Calculated properties

- RbScHgBr$_6$ (No. 149), (11$\bar{2}$0)-oriented surface, thickness t = 3.5 Å: r²SCAN+D3(BJ) calculated smallest direct gap 3.556 eV
- Cd4ZnSe2Te3 (Imm2), (010) surface, 8.8 Å film: DFT-HSE06 calculated smallest direct gap 2.059 eV
- W$_3$Mo$_2$S$_6$Se$_4$ (No. 8): HSE06+D3(BJ) calculated smallest direct gap 2.186 eV
- cadmium(II) telluride (CdTe) (No. 62), (110)-oriented surface, thickness t = 7.9 Å: sX-LDA calculated smallest direct gap 1.800 eV; vs observed: bulk CdTe (F-43m): band gap 1.49 eV (300 K)
- TlCl (Fm-3m), (001) surface, 9.5 Å film: DFT-HSE06 calculated smallest direct gap 3.711 eV; vs observed: bulk TlCl (CsCl structure, Pm-3m): smallest direct gap 3.41 eV (4.2 K, X6+ to X6-)
- LaTaN2O (Pbcm), (010) surface, 5.6 Å film: HISS calculated smallest direct gap 3.798 eV; vs observed: bulk LaTaN2O (alloy, Imma): band gap 2.0 eV (optical measurement)
- SrYAuSe$_3$ (No. 11), (010)-oriented surface, thickness t = 10.2 Å: DFT-PBEsol calculated smallest direct gap 1.204 eV
- C$_3$N$_2$H$_4$I (No. 12): DFT (LDA) calculated smallest direct gap 2.710 eV
- Ga$_3$Al$_2$PAs$_4$ (No. 8): TM calculated smallest direct gap 1.416 eV
- Rb$_3$AuSn$_4$ (No. 59), (100)-oriented surface, thickness t = 17.7 Å: HISS calculated smallest direct gap 0.586 eV
- gamma-H$_4$NBr (No. 129), 2D slab, 2 ML: DFT (LDA) calculated smallest direct gap 4.427 eV
- KCdBiCl$_6$ (No. 149), (11$\bar{2}$0)-oriented surface, thickness t = 10.4 Å: DFT-HSE06 calculated smallest direct gap 4.536 eV
- InGaS2 (P63mc), sheet, 2 layers: HSE06@PBE calculated smallest direct gap 2.313 eV
- Pb$_4$CdS$_5$ (No. 71), (100)-oriented surface, thickness t = 4.1 Å: HISS (remark: doubtful: the cells may differ in a second way, such as a distortion that only some of them made, so their differences needn't come from the stated change) calculated smallest direct gap 2.713 eV
- calcium fluorotitanate (CaTiF$_6$) (No. 225), (001)-oriented surface, thickness t = 12.3 Å: HISS calculated smallest direct gap 7.876 eV
- K$_3$H$_2$F (No. 71), (100)-oriented surface, thickness t = 7.7 Å: DFT-HSE06 calculated smallest direct gap 3.737 eV